DFT results

With r²SCAN, we obtain for MgGaAlSeS2Te (space group P1) a V/N of 25.6 Å3/atom.

With SevenNet-0 (machine-learned potential), we obtain for LiBO2 (space group I-42d) a V/N of 7.4 Å3/atom. In experiments on LiBO2 (P21/c), the volume is 9.26 Å³/atom (diffraction).

Calculations on BaZn3In (space group I4mm) with optB88-vdW yield a density of states within about 0.2 eV of the Fermi energy of 0.594 states/eV per atom.

With PET-MAD-S 1.6 (machine-learned potential), we obtain for MgZn3O4 (space group Cmmm) (-1.2% uniaxial deformation along [100]) a V/N of 9.6 Å3/atom.

Calculations on LuInSe2 (space group R3m) with r2SCAN+rVV10+SOC yield a theoretical bandgap energy of 0.58 eV.

Calculations on L12 MnPt3 (space group Pm-3m) (-1% biaxial strain in the (111) plane) with MACE-MPA-0 (machine-learned potential) (remark: without LO-TO splitting) yield a highest phonon wavenumber at q = 0 (without LO–TO splitting) of 197 1/cm.

Calculations on La2ZnNiSb2 (space group P-6m2) with GGA-PBEsol yield a basal-plane ρλ of 14.34 10⁻¹⁶ Ω m², a ρ_0λ along c of 79.34 10⁻¹⁶ Ω m², a Poisson's ratio (Hill) of 0.293, a longitudinal acoustic velocity (polycrystalline average) of 4.170 km s⁻¹, a polycrystalline shear wave velocity of 2.257 km s⁻¹ and a Debye characteristic temperature from elastic data of 259.9 K.

With MACE-MPA-0 (machine-learned potential), we obtain for Ba3CaAu (space group Pm-3m) a VRH shear modulus G of 6.51 GPa, an aggregate Young's modulus Y (VRH) of 16.89 GPa, an elastic stiffness constant C11 of 28.53 GPa, an elastic stiffness constant C12 of 6.44 GPa, an elastic stiffness constant C44 of 4.51 GPa and a Poisson's ratio (Hill) of 0.296.